Computed values

We ran PBEsol on Fe3Pt2PdNi6 intermetallic (space group #25) (at 10 GPa) and found that its cell length a is 3.566 Å, its unit-cell edge length b is 3.600 Å, its length of lattice vector c is 10.68 Å, its density ρ is 12.31 g/cm3, its avg. NN distance rNN is 2.482 Å and its minimum first-shell distance around Pt is 2.520 Å. We ran r2SCAN on spinel ZnTi2O4 (+1% biaxial strain in the (111) plane) and found that its cell length a is 8.482 Å, its density ρ is 4.901 g/cm3, its avg. NN distance rNN is 1.987 Å, its minimum first-shell distance around O is 1.962 Å, its longest O bond length in the first coordination shell is 2.053 Å and its out-of-plane strain normal to (111) is -1.204 %. We ran r2SCAN on BST50 (BaSrTi2O6) (space group #123) (-0.8% biaxial strain in the (001) plane) and found that its cell length a is 3.925 Å, its length of lattice vector c is 7.953 Å, its density ρ is 5.649 g/cm3, its avg. NN distance rNN is 2.125 Å, its minimum first-shell distance around Ba is 2.775 Å and its longest Ba bond length in the first coordination shell is 2.839 Å. We ran r2SCAN on Y4SnTe4 (space group C2/m) (-0.75% biaxial strain in the (100) plane) and found that its cell length a is 14.68 Å, its unit-cell edge length b is 4.348 Å, its length of lattice vector c is 10.68 Å, its density ρ is 5.530 g/cm3, its avg. NN distance rNN is 3.073 Å and its minimum first-shell distance around Y is 3.051 Å. We ran r2SCAN on A15 V3Ir and found that its cell length a is 4.762 Å, its density ρ is 10.61 g/cm3, its avg. NN distance rNN is 2.451 Å, its minimum first-shell distance around Ir is 2.662 Å and its longest Ir bond length in the first coordination shell is 2.662 Å. In experiments on it, a = 4.79 Å (A15). We ran HSE06 on Cd3Sn3S4Se2 (space group #12) and found that its cell length a is 17.65 Å, its unit-cell edge length b is 4.060 Å, its length of lattice vector c is 8.062 Å, its density ρ is 5.764 g/cm3, its avg. NN distance rNN is 2.740 Å and its angle between the a and c axes of the conventional cell is 102.3 °. We ran r2SCAN on Sc4CdCu2Zn intermetallic (space group #166) (+0.75% biaxial strain in the (0001) plane) and found that its cell length a is 4.754 Å, its length of lattice vector c is 23.05 Å, its density ρ is 5.354 g/cm3, its avg. NN distance rNN is 2.823 Å, its minimum first-shell distance around Cd is 2.940 Å and its longest Cd bond length in the first coordination shell is 3.329 Å. We ran r2SCAN on PdCu2Al3 intermetallic (space group #123) (+0.8% biaxial strain in the (001) plane) and found that its cell length a is 3.074 Å, its length of lattice vector c is 8.544 Å, its density ρ is 6.467 g/cm3, its avg. NN distance rNN is 2.590 Å, its minimum first-shell distance around Al is 2.571 Å and its longest Al bond length in the first coordination shell is 3.074 Å. We ran r2SCAN on IrAgCu2Al4 intermetallic (space group #156) and found that its cell length a is 4.196 Å, its length of lattice vector c is 7.843 Å, its density ρ is 7.430 g/cm3 and its avg. NN distance rNN is 2.526 Å. When NiVO4 (nickel vanadium oxide) (space group #74) is calculated with r2SCAN, the cell length a is 5.701 Å, the unit-cell edge length b is 6.120 Å, the length of lattice vector c is 6.708 Å, the density ρ is 4.928 g/cm3, the avg. NN distance rNN is 1.784 Å and the minimum first-shell distance around Ni is 1.869 Å. We ran HSE06+D3 on Ga2Te5 (space group Cmc21) (+1.6% uniaxial strain along [100]) and found that its cell length a is 4.215 Å, its unit-cell edge length b is 16.07 Å, its length of lattice vector c is 13.60 Å, its density ρ is 5.603 g/cm3, its avg. NN distance rNN is 2.664 Å and its minimum first-shell distance around Ga is 2.568 Å. As measured, unstrained Ga2Te5 (tetragonal, I4/m) has a density of 5.85 g/cm³. When CoNiO3 (cobalt nickel oxide) (space group #148) is calculated with r2SCAN, the cell length a is 4.807 Å, the length of lattice vector c is 13.11 Å, the density ρ is 6.289 g/cm3 and the avg. NN distance rNN is 1.882 Å. When LuPt2Al2 intermetallic (space group #129) (-1% uniaxial strain along [110]) is calculated with r2SCAN, the cell length a is 4.064 Å, the length of lattice vector c is 10.71 Å, the density ρ is 11.62 g/cm3, the avg. NN distance rNN is 2.588 Å, the minimum first-shell distance around Al is 2.428 Å and the longest Al bond length in the first coordination shell is 2.529 Å. When In2Au2Sn3 intermetallic (space group #139) is calculated with r2SCAN, the cell length a is 3.322 Å, the length of lattice vector c is 30.04 Å, the density ρ is 9.817 g/cm3 and the avg. NN distance rNN is 3.084 Å. We ran r2SCAN on TiPdSi2 (titanium palladium silicide) (space group #123) (-1% biaxial strain in the (001) plane) and found that its cell length a is 3.940 Å, its length of lattice vector c is 3.584 Å, its density ρ is 6.281 g/cm3, its avg. NN distance rNN is 2.663 Å, its minimum first-shell distance around Ti is 2.663 Å and its longest Ti bond length in the first coordination shell is 2.786 Å. We ran r2SCAN on calcite-type indium borate (-1% uniaxial strain along [1-100]) and found that its cell length a is 4.818 Å, its length of lattice vector c is 15.58 Å, its density ρ is 5.489 g/cm3, its avg. NN distance rNN is 1.535 Å, its minimum first-shell distance around In is 2.165 Å and its longest In bond length in the first coordination shell is 2.178 Å. Experimentally, unstrained InBO3 (G0_1 (calcite type), R-3c) has a = 4.78, c = 15.49 Å. We ran HSE06+D3 on nitronium nitrate (N2O5) (space group P63/mmc) and found that its cell length a is 5.453 Å, its length of lattice vector c is 6.525 Å, its density ρ is 2.135 g/cm3, its avg. NN distance rNN is 1.195 Å, its minimum first-shell distance around N is 1.122 Å and its longest N bond length in the first coordination shell is 1.250 Å. When N2O5 (P63/mmc) is measured, a = 5.45, c = 6.66 Å (293 K) and the density is 2.05 g/cm³ (hexagonal, 288 K). We ran HSE06+D3 on O (space group P42/mnm) (at 6 GPa) and found that its cell length a is 4.027 Å, its length of lattice vector c is 3.125 Å, its density ρ is 2.098 g/cm3, its avg. NN distance rNN is 1.205 Å, its minimum first-shell distance around O is 1.205 Å and its longest O bond length in the first coordination shell is 1.205 Å. As measured, O (solid) at ambient pressure has a density of 1.568 g/cm³ (0 K). We ran r2SCAN+D3(BJ) on C8H6N2S6 (space group #14) (at 1.5 GPa) and found that its cell length a is 3.786 Å, its unit-cell edge length b is 9.712 Å, its length of lattice vector c is 14.69 Å, its density ρ is 1.993 g/cm3, its avg. NN distance rNN is 1.350 Å and its minimum first-shell distance around C is 1.084 Å. When C8H6N2S6 (P21/c) is measured, a = 4.046, b = 9.986, c = 14.858 Å (single crystal, 150 K, single-crystal X-ray diffraction, on the paper's own axes). We ran r2SCAN on NbRh intermetallic (space group #10) and found that its cell length a is 4.866 Å, its unit-cell edge length b is 2.838 Å, its length of lattice vector c is 7.025 Å, its density ρ is 10.37 g/cm3, its avg. NN distance rNN is 2.742 Å and its angle between the a and c axes of the conventional cell is 104.2 °. We ran HSE06+D3 on C18H10Cl2O2S2 (space group #2) (at 1 GPa) and found that its cell length a is 3.799 Å, its unit-cell edge length b is 8.667 Å, its length of lattice vector c is 11.11 Å, its density ρ is 1.797 g/cm3, its avg. NN distance rNN is 1.263 Å and its minimum first-shell distance around O is 1.224 Å. Measurements on C18H10Cl2O2S2 (P-1) find a = 3.861, b = 8.825, c = 11.232 Å (single crystal, 130 K, single-crystal X-ray diffraction, on the paper's own axes). When Pd5Au2Cu intermetallic (space group #139) is calculated with r2SCAN, the cell length a is 5.516 Å, the length of lattice vector c is 8.017 Å, the density ρ is 13.48 g/cm3, the avg. NN distance rNN is 2.758 Å, the minimum first-shell distance around Cu is 2.758 Å and the longest Cu bond length in the first coordination shell is 2.796 Å. We ran r2SCAN on Cd5Zn2Se2Te5 (space group #160) (+2.4% uniaxial strain along [0001]) and found that its cell length a is 4.426 Å, its length of lattice vector c is 78.77 Å, its density ρ is 5.551 g/cm3, its avg. NN distance rNN is 2.716 Å, its minimum first-shell distance around Se is 2.642 Å and its longest Se bond length in the first coordination shell is 2.703 Å. We ran r2SCAN on BaSrIrMg intermetallic (space group #160) (+2.4% biaxial strain in the (0001) plane) and found that its cell length a is 4.658 Å, its length of lattice vector c is 24.62 Å, its density ρ is 4.753 g/cm3, its avg. NN distance rNN is 3.019 Å, its minimum first-shell distance around Ba is 3.402 Å and its longest Ba bond length in the first coordination shell is 3.423 Å. We ran r2SCAN on NbPt2 intermetallic (space group #71) and found that its cell length a is 2.807 Å, its unit-cell edge length b is 3.971 Å, its length of lattice vector c is 8.518 Å, its density ρ is 16.90 g/cm3 and its avg. NN distance rNN is 2.802 Å. Experiment gives it a = 2.801, b = 3.951, c = 8.459 Å (diffraction, on the paper's own axes). We ran PBEsol on Co2Cu3Al3 intermetallic (space group #47) and found that its cell length a is 2.910 Å, its unit-cell edge length b is 2.945 Å, its length of lattice vector c is 11.08 Å, its density ρ is 6.810 g/cm3 and its avg. NN distance rNN is 2.456 Å. We ran HSE06 on K2Ca2SbBi (space group #99) and found that its cell length a is 5.368 Å, its length of lattice vector c is 8.381 Å, its density ρ is 3.363 g/cm3 and its avg. NN distance rNN is 3.313 Å. When Ti5Ga2N3 (space group R-3m) is calculated with r2SCAN, the cell length a is 3.001 Å, the length of lattice vector c is 47.12 Å, the density ρ is 5.705 g/cm3, the avg. NN distance rNN is 2.220 Å, the minimum first-shell distance around Ga is 2.763 Å and the longest Ga bond length in the first coordination shell is 3.001 Å. We ran r2SCAN on Ti2GeN (space group #194) and found that its cell length a is 3.029 Å, its length of lattice vector c is 12.87 Å, its density ρ is 5.923 g/cm3, its avg. NN distance rNN is 2.248 Å, its minimum first-shell distance around Ge is 2.705 Å and its longest Ge bond length in the first coordination shell is 3.029 Å. When Au6Al intermetallic (space group #148) (at 5 GPa) is calculated with r2SCAN, the cell length a is 11.83 Å, the length of lattice vector c is 2.902 Å, the density ρ is 17.11 g/cm3, the avg. NN distance rNN is 2.610 Å, the minimum first-shell distance around Au is 2.610 Å and the longest Au bond length in the first coordination shell is 2.941 Å. When Ca2AlCrF10 (space group P-1) (at 3 GPa) is calculated with HSE06, the cell length a is 5.337 Å, the unit-cell edge length b is 5.433 Å, the length of lattice vector c is 7.375 Å, the density ρ is 3.149 g/cm3, the avg. NN distance rNN is 1.882 Å and the minimum first-shell distance around Al is 1.752 Å. We ran PBEsol on MnFe6Al5 intermetallic (space group #65) and found that its cell length a is 4.000 Å, its unit-cell edge length b is 12.00 Å, its length of lattice vector c is 5.651 Å, its density ρ is 6.429 g/cm3 and its avg. NN distance rNN is 2.429 Å.